r²SCAN predicts that the (11$\bar{2}$3) surface of rhombohedral KTe$_2$Ti (space group R$\bar{3}$m) has a surface energy of 0.28 J/m2.
r²SCAN gives orthorhombic InNbSn (space group Fddd) a formation energy of -0.07 eV/atom.
r²SCAN gives monoclinic Ge$_2$La$_2$Pt (space group C2/m) a net magnetic moment of 0.00 μB/atom.
r²SCAN gives triclinic P$_2$Se$_5$ (space group P$\bar{1}$) (nonmagnetic calculation) a formation energy of -0.02 eV/atom.
r²SCAN predicts that cubic AuCu$_4$Y (space group F$\bar{4}$3m) has a net magnetic moment of 0.00 μB/atom.
HSE06 gives tetragonal Cs$_2$HgS$_2$ (space group I4/mmm) a calculated least direct gap of 3.11 eV and a calculated band gap with spin-orbit coupling of 3.05 eV.
r2SCAN+rVV10 gives monoclinic O$_4$TiTl$_4$ (space group P2$_1$/c) a formation energy of -1.60 eV/atom.
r²SCAN predicts that tetragonal FeSi$_2$W (space group P4/nmm) has a net magnetic moment of 0.60 μB/atom.
r²SCAN predicts that rhombohedral B$_4$Li$_3$NO$_6$ (space group R3) has a formation energy of -2.25 eV/atom.
HSE06 predicts that rhombohedral AlLu$_2$N$_9$Sc$_6$ (space group R$\bar{3}$) has a volume of 11.5 Å³/atom.
r²SCAN predicts that Ta3N2 (space group Pmn21) has a density of 15.45 g/cm³, an energy above competing phases of 63 meV/atom, a cohesive energy of 7.79 eV/atom and a states at Fermi level of 0.25 per eV per atom.
HSE06 gives Al4TiO8 (space group R-3m) a net magnetic moment of 0.00 μB/atom.
G0W0 from HSE06 with spin-orbit coupling gives Sb4Te3 (space group R-3m) (start: HSE06) a margin of the class by G0W0 of 0.80 eV, an inversion energy by G0W0 (negative if inverted) of -1.02 eV and a lasting inversion energy by G0W0 of -0.80 eV.
r2SCAN+rVV10 predicts that monoclinic FeGeTe$_3$ (space group P2$_1$/m) has a largest atomic moment of 2.97 μB, a magnetisation of 0.00 T, a size of the spin polarisation at Fermi level of 0.00 % and a lead of parallel spins over the best other order of -33 meV per magnetic atom.
r²SCAN gives the (11-1) surface of Th2HfO6 (space group P2/c) a surface energy of 1.29 J/m2.
r²SCAN predicts that the (130) surface of Mo4CH2 (space group Pbam) has a work function of 4.09 eV.
r²SCAN gives 6H-BaO$_3$Tc (space group P6$_3$/mmc) a formation energy of -2.43 eV/atom.
DD-r2SCANH with spin-orbit coupling predicts that monoclinic O$_3$Te (space group C2/c) has an excess of the least direct gap over the band gap by DD-r2SCANH of 0.22 eV.
r²SCAN predicts that tetragonal Mn$_2$O$_7$Os$_2$ (space group I4$_1$22) has a bulk modulus of 152 GPa.
r²SCAN predicts that ScF3 (space group P-3m1) has a volume of 11.9 Å³/atom. Experimentally, ScF3 (Pm-3m) has a volume of 16.15 Å³/atom (300 K, diffraction).
r²SCAN predicts that monoclinic Hf$_2$O$_6$Ti (space group C2/c) has a net magnetic moment of 0.00 μB/atom.
r²SCAN predicts that orthorhombic Al$_6$In$_5$O$_{18}$Sc (space group Pmc2$_1$) has a formation energy of -2.71 eV/atom.
r2SCAN+rVV10 gives TiSeF8 (space group P-1) a formation energy of -2.74 eV/atom.
r2SCAN+U predicts that tetragonal O$_{20}$Tc$_3$Ti$_6$V (space group I4$_1$md) has a net magnetic moment of 0.13 μB/atom.
r²SCAN predicts that orthorhombic As$_4$Ni$_4$Pr$_3$ (space group Immm) (remark: 4f moments left out) has a net magnetic moment of 0.00 μB/atom.
r2SCAN+rVV10 predicts that monoclinic BiNbO$_5$ (space group P2) has a formation energy of -1.99 eV/atom.
r²SCAN predicts that monoclinic Al$_2$RuSn$_4$ (space group C2) has a formation energy of -0.25 eV/atom.
r²SCAN gives AgCu2AsS4 (space group I-4) a net magnetic moment of 0.00 μB/atom.
r²SCAN predicts that hexagonal InMgN$_3$Si (space group P6$_1$) has a calculated band gap of 2.27 eV.
r²SCAN predicts that monoclinic Pd$_8$Si (space group C2/m) has a density of 11.00 g/cm³, an energy above competing phases of 2 meV/atom, a cohesive energy of 4.44 eV/atom and a states at Fermi level of 0.85 per eV per atom.
r2SCAN+rVV10 predicts that TlSn2Sb (space group Pmmn) has a formation energy of 0.08 eV/atom.
r²SCAN predicts that trigonal Gd$_3$In$_5$S$_{12}$ (space group P3m1) has a bulk modulus of 33 GPa.